First-principles data

According to PBE+D3(BJ), antimony replacing selenium (Sb_Se) (site 3 of 4) in WMoSe2Te2 in Pm (25% Sb) has a cell length a of 6.153 angstrom, a lattice constant b of 3.379 angstrom, a c-axis lattice parameter of 12.94 angstrom, a ⟨dNN⟩ (dopant site, 3-fold coordination) of 2.776 angstrom and a per-atom volume change ΔV/V0 of -1.093 %.

According to DFT (PBE), Cs2ZnBr4 in Pnma has a cell length a of 10.46 angstrom, a lattice constant b of 7.879 angstrom and a c-axis lattice parameter of 14.03 angstrom. Experiment gives it a = 10.196, b = 7.77, c = 13.517 Å (diffraction, on the paper's own axes).

According to DFT (PBE), Mn substituting for Ni (site 3 of 3) in Fe2Co3Ni3 in Pmmm (16.7% Mn) has a cell length a of 3.563 angstrom, a lattice constant b of 3.490 angstrom, a c-axis lattice parameter of 7.235 angstrom, a ⟨dNN⟩ (dopant site, 12-fold coordination) of 2.542 angstrom and a per-atom volume change ΔV/V0 of 1.323 %.

At the DFT (PBEsol) level, gallium replacing magnesium (Ga_Mg) in MgPbO3 in R3c (1 in 8) shows a cell length a of 5.410 angstrom, a c-axis lattice parameter of 14.38 angstrom, a ⟨dNN⟩ (dopant site, 6-fold coordination) of 2.028 angstrom and a per-atom volume change ΔV/V0 of 0.252 %.

According to DFT-LDA, Sr2CuO4 in I4/mmm has a cell length a of 3.791 angstrom, a c-axis lattice parameter of 12.01 angstrom, a ρ of 5.827 g cm⁻³, a mean nearest-neighbor separation of 2.042 angstrom and a separation of the closest pair of atoms of 1.889 angstrom. In experiments on Sr2CuO4 (I4/mmm), a = 3.795, c = 12.507 Å (oxygen content 4-δ).

At the DFT (PBEsol) level, arsenic replacing germanium (As_Ge) in Si6C5Ge in R3 (1 in 4) shows a cell length a of 5.560 angstrom, a c-axis lattice parameter of 15.82 angstrom, a ⟨dNN⟩ (dopant site, 4-fold coordination) of 2.259 angstrom and a per-atom volume change ΔV/V0 of -0.174 %.

At the DFT (PBE) level, niobium replacing hafnium (Nb_Hf) (15-fold site) in Hf5Si3 in P63/mcm (10% Nb) shows a cell length a of 7.872 angstrom, a c-axis lattice parameter of 5.487 angstrom, a ⟨dNN⟩ (dopant site, 15-fold coordination) of 3.161 angstrom and a per-atom volume change ΔV/V0 of -1.114 %.

At the DFT (PBE) level, O substituting for N (site 2 of 3) in HfZrTiN3 in C2 (1 in 15) shows a cell length a of 5.490 angstrom, a lattice constant b of 9.520 angstrom, a c-axis lattice parameter of 3.177 angstrom, a ⟨dNN⟩ (dopant site, 6-fold coordination) of 2.335 angstrom and a per-atom volume change ΔV/V0 of 0.292 %.

According to PBE+D3(BJ), phosphorus replacing sulfur (P_S) (site 1 of 3) in WReS3Se in P3m1 (16.7% P) has a cell length a of 3.143 angstrom, a c-axis lattice parameter of 12.33 angstrom, a ⟨dNN⟩ (dopant site, 3-fold coordination) of 2.434 angstrom and a per-atom volume change ΔV/V0 of -0.530 %.

According to r2SCAN meta-GGA, silicon replacing indium (Si_In) in AlIn2GaAs4 in P-42m (1 in 8) has a cell length a of 5.861 angstrom, a c-axis lattice parameter of 5.873 angstrom, a ⟨dNN⟩ (dopant site, 4-fold coordination) of 2.409 angstrom and a per-atom volume change ΔV/V0 of -1.108 %.

According to DFT (PBEsol), a sheet of GaSe has a cell length a of 3.753 angstrom, a mean nearest-neighbor separation of 2.456 angstrom, a thickness excluding van der Waals radii of 4.811 angstrom and a mean bond length at the Se site for 3-fold coordination of 2.469 angstrom.

According to DFT (PBEsol), In2Al2P3As in Cm (under +0.5% of biaxial strain in the (001) plane (on the ordered crystal's own axes)) has a cell length a of 13.44 angstrom, a lattice constant b of 4.070 angstrom and a c-axis lattice parameter of 6.975 angstrom.

According to DFT (PBE), Sn substituting for Al (site 1 of 7) in Al13Os4 in C2/m (7.69% Sn) has a cell length a of 17.94 angstrom, a lattice constant b of 4.277 angstrom, a c-axis lattice parameter of 7.824 angstrom, a ⟨dNN⟩ (dopant site, 10-fold coordination) of 2.941 angstrom and a per-atom volume change ΔV/V0 of 2.552 %.

At the DFT (PBEsol) level, Tl in Im-3m shows a cell length a of 3.856 angstrom, a ρ of 11.83 g cm⁻³, a mean nearest-neighbor separation of 3.340 angstrom and a mean bond length at the Tl site for 8-fold coordination of 3.340 angstrom. When it is measured, a = 3.875 Å (β, bcc (A2)) and the density is 11.54 g/cm³ (β).

At the DFT (PBEsol) level, FeB-type HfSi in Pnma shows a cell length a of 6.830 angstrom, a lattice constant b of 3.761 angstrom and a c-axis lattice parameter of 5.204 angstrom. In the lab, HfSi (Pnma) shows a = 6.889, b = 3.772, c = 5.223 Å (diffraction, on the paper's own axes).

According to DFT (PBEsol), oxygen replacing nitrogen (O_N) (next to 3 Ga and 3 Sc) in ScInGaN3 in P3m1 (8.33% O) has a cell length a of 3.160 angstrom, a c-axis lattice parameter of 7.709 angstrom, a ⟨dNN⟩ (dopant site, 6-fold coordination) of 2.257 angstrom and a per-atom volume change ΔV/V0 of 0.715 %.

According to DFT (PBEsol), nitrogen replacing oxygen (N_O) (3-fold site) in MgTiO3 in C2/m (1 in 18) has a cell length a of 11.22 angstrom, a lattice constant b of 2.941 angstrom, a c-axis lattice parameter of 6.533 angstrom, a ⟨dNN⟩ (dopant site, 3-fold coordination) of 1.970 angstrom and a per-atom volume change ΔV/V0 of 0.446 %.

At the r2SCAN meta-GGA level, AlTaO4 in P2/c shows a cell length a of 4.525 angstrom, a lattice constant b of 5.458 angstrom, a c-axis lattice parameter of 4.887 angstrom, a ρ of 7.483 g cm⁻³, a mean nearest-neighbor separation of 1.898 angstrom and a lattice parameter β (conventional cell) of 91.42 deg. Experimentally, AlTaO4 (alumotantite, Pbcn) has a density of 7.47 g/cm³.